At the DFT (r2SCAN) level, barium selenate (space group I41/a) shows a formation energy of -1.85 eV per atom. Measurements on BaSeO4 (Pnma) find a formation enthalpy of -1146.4 kJ/mol (single crystal, 298.15 K). According to DFT (r2SCAN), TiSnO4 (space group P-421m) has a net magnetic moment of 0.00 μB per atom. At the r2SCAN+rVV10 level, Bi2S (space group P-3m1) shows a volume of 29.9 Å³ per atom. At the DFT (r2SCAN) level, PdSi7O16 (space group C2) shows a computed band gap of 0.71 eV. At the hybrid DFT (HSE06) level, La3BeAlS7 (space group P63) shows a computed band gap of 3.85 eV. At the RPBE level, a (100)-oriented inverse perovskite Sc3AlN surface shows an adsorption energy of H by RPBE of -0.82 eV, an adsorption energy of N by RPBE of -2.89 eV and an adsorption energy of H less that of N by RPBE of 2.071 eV. At the DFT (r2SCAN) level, Sn6SiO8 (space group F-43m) shows a density of 5.19 g/cm³, an energy above competing phases of 54 meV/atom and a cohesive energy of 4.80 eV/atom. At the DFT (PBEsol) level, Sc16MnAl47 (space group I4/mmm) shows a largest atomic moment of 2.75 μB, a magnetisation of 0.00 T, a size of the spin polarisation at Fermi level of 0.00 % and a lead of parallel spins over the best other order of -5 meV per magnetic atom. According to DFT (r2SCAN), a (10-11)-oriented TiP-type HfAs surface has a surface energy of 1.36 J/m². According to DFT (r2SCAN), Mn5Ga (space group C2/m) has a shear modulus of 46 GPa and a Young's modulus of 116 GPa. According to DFT (r2SCAN), a (112)-oriented NiBe3 surface (space group I4/mmm) (remark: on (112), O next to Be, H to Be and Ni) has an energy of H2O's fragments side by side in r2SCAN of -2.37 eV. According to r2SCAN+D4, a (0001)-oriented 1T-platinum disulfide surface has an ionization potential of 5.91 eV. According to HSEsol, Ba16Hf3ZrTi12O48 (space group I4mm) has a volume of 12.8 Å³ per atom. According to G0W0 from HSE06, La3NdHf4O14 (space group R-3m) (start: HSE06) (remark: 4f levels left out) has a least direct gap by G0W0 from HSE06 of 6.74 eV and an excess of the least direct gap over the band gap by G0W0 from HSE06 of 0.00 eV. According to DFT (r2SCAN), CaMgTi2O6 (space group Pmc21) has a volume of 10.6 Å³ per atom. At the DFT (r2SCAN) level, a (0001)-oriented Zr2CTe surface (space group P63/mmc) shows an adsorption energy of CO by r2SCAN of -1.687 eV. According to r2SCAN+rVV10, PbY2Te4 (space group P2/m) has a density of 6.02 g/cm³, an energy above competing phases of 35 meV/atom and a cohesive energy of 4.42 eV/atom. At the r2SCAN, against HSE06's band edges level, a P-for-Te substitution in ditellurium pentoxide (space group P21) shows a defect's donor level, below the conduction-band bottom of 1.44 eV, a defect's acceptor level, above the valence-band top of 1.73 eV, a defect's deepest level, from the nearer band edge of 1.44 eV, a peak of the defect's emission of 0.53 eV and a defect's classical barrier to capture of 0.05 eV. At the DFT (r2SCAN) level, BaAu2Ge2 (space group I4/mmm) shows a density of 9.83 g/cm³, an energy above competing phases of 14 meV/atom, a cohesive energy of 3.85 eV/atom and a states at Fermi level of 0.35 per eV per atom. According to hybrid DFT (HSE06), BGGS (space group P1) has a computed band gap of 3.85 eV. In the lab, BaGa2GeS6 (trigonal, R3) shows a band gap of 3.26 eV. According to DFT (r2SCAN), Y3NiSi3 (space group Imm2) has a shear modulus of 56 GPa and a Young's modulus of 142 GPa. At the hybrid DFT (HSE06) level, ZnAl2O4 spinel (space group Fd-3m) shows a complexity factor of the electrons in HSE06 of 1, an electron mass in HSE06, in the lightest direction of 0.38 mₑ, an electron mass in HSE06, in the heaviest direction of 0.38 mₑ, an assured complexity factor of the electrons in HSE06 of 1, an assured density-of-states mass of the electrons in HSE06 of 0.37 mₑ and a least vertical distance from the electrons' band to the next, near its edge, in HSE06, up to 5 eV of 3.39 eV. According to hybrid DFT (HSE06), NZP (sodium zirconium phosphate) (spin polarisation off) has a computed band gap of 6.27 eV. According to DFT (r2SCAN), dicalcium silicate (space group Fd-3m) has a formation energy of -3.10 eV per atom. Experiment gives Ca2SiO4 (β, P21/c) a formation enthalpy of -2308.5 kJ/mol, or -3.418 eV/atom (298 K). At the DFT (PBEsol) level, the dilute limit of W doping in η-Hf3N2 shows a heat of solution of W of 1.36 eV, a heat of solution of W at saturation of 1.45 eV and a change of volume by one atom of W of -5.5 Å³. According to DFT (r2SCAN), a (112)-oriented Zr4PtAl surface (space group I422) has a work function of 3.77 eV. At the DFT (r2SCAN) level, NdPt (space group Pnma) shows a density of 11.71 g/cm³, an energy above competing phases of -96 meV/atom and a states at Fermi level of 0.53 per eV per atom. At the DFT (r2SCAN) level, ErIr3B2 (space group P6/mmm) shows a density of 16.01 g/cm³, an energy above competing phases of 5 meV/atom and a states at Fermi level of 0.30 per eV per atom. Experimentally, ErIr3B2 (C2/m) has a density of 16.16 g/cm³ (calculated from unit cell, X-ray diffraction). At the hybrid DFT (HSE06) level, BiRhS (space group P213) shows a computed least direct gap of 1.35 eV, a density of 9.87 g/cm³ and an energy above competing phases of -62 meV/atom. In the lab, it shows a density of 9.88 g/cm³ (pyrite-type derivative, 298 K, X-ray density). According to DFT (r2SCAN), a (11-26)-oriented PrMg2Ni8Pd surface (space group R-3m) has a surface energy of 1.71 J/m². According to r2SCAN+rVV10, chalcopyrite silver aluminum telluride has an elongation of the equilibrium shape of 1.2, a flatness of the equilibrium shape of 1, a share of the equilibrium shape on its main form of face of 36 %, a mean surface energy of the equilibrium shape of 0.46 J/m², a formation energy of a 5 nm particle of -0.286 eV per atom and a sphericity of the equilibrium shape of 0.93. According to hybrid DFT (HSE06), Bi3SbO7 (space group P-1) has a computed band gap of 3.50 eV. As measured, it has a band gap of 2.71 eV (powder, UV-vis diffuse reflectance).